Simulation summary

PBE run on geikielite (MgTiO3) (space group R-3) finished: volume per atom = 10 Å3/atom; vs experiment: volume = 10.25 Å³/atom (diffraction)
SevenNet-0 (machine-learned potential) run on C4NbZr3 (space group #166) finished: volume per atom = 13 Å3/atom
SevenNet-0 (machine-learned potential) run on GdP2Pd2 (space group #139) finished: volume per atom = 17 Å3/atom
PET-OMAD-S (machine-learned potential) run on AgBiBr2CsI4K (space group #119) finished: volume per atom = 40 Å3/atom
MACE-MPA-0 (machine-learned potential) run on MnNiTe2 (space group #164) finished: volume per atom = 21 Å3/atom
PET-OMAD-S (machine-learned potential) run on LaB6 (space group Pm-3m) finished: volume per atom = 10 Å3/atom; vs experiment: volume = 10.26 Å³/atom (diffraction)
PBEsol run on CrSi4W (space group #12) finished: volume per atom = 13 Å3/atom
PBE run on tetragonal CaTiO3 (space group I4/mcm) finished: volume per atom = 11 Å3/atom; vs experiment: volume = 11.76 Å³/atom (298 K, diffraction)
MACE-MPA-0 (machine-learned potential) run on Au (space group #225) finished: volume per atom = 18 Å3/atom; vs experiment: volume = 16.88 Å³/atom (293 K, diffraction)
PBE run on ZrSn2SiO8 (space group Cm) finished: volume per atom = 27 Å3/atom
PET-OMat-S (machine-learned potential) run on LaNiPtSi2 (space group #107) finished: volume per atom = 18 Å3/atom
PBE+D3(BJ) run on B2Hg3O6 (space group #167) finished: volume per atom = 14 Å3/atom; vs experiment: volume = 13.55 Å³/atom (293 K, diffraction)
AM05 run on palladosilicide (Pd2Si) finished: volume per atom = 14 Å3/atom; vs experiment: volume = 13.94 Å³/atom (diffraction)
PBE+U run on KLaHfTiO6 (space group F-43m) finished: volume per atom = 13 Å3/atom
PBEsol run on O4SiSn (space group #14) finished: volume per atom = 10 Å3/atom
LDA run on Ge2Sb2Te5 (space group #8) finished: volume per atom = 29 Å3/atom
PBEsol run on CrB-type SiZr finished: volume per atom = 17 Å3/atom; vs experiment: volume = 17.49 Å³/atom (diffraction)
SevenNet-l3i5 (machine-learned potential) run on Ag2GaLi (space group #225) finished: volume per atom = 16 Å3/atom
PBEsol run on LaO6Sc2Y (space group #146) finished: volume per atom = 14 Å3/atom
PBEsol run on NiPd (space group #166) finished: volume per atom = 13 Å3/atom
WC run on GeO8TiZr2 (space group #47) finished: volume per atom = 11 Å3/atom
MACE-MPA-0 (machine-learned potential) run on GeMn12Si3 (space group #221) finished: volume per atom = 11 Å3/atom
SevenNet-l3i5 (machine-learned potential) run on Li3NaNb4O12 (space group #146) finished: volume per atom = 12 Å3/atom
PBE+D3(BJ) run on Bi2Sb4Te9 (space group Cm) finished: volume per atom = 32 Å3/atom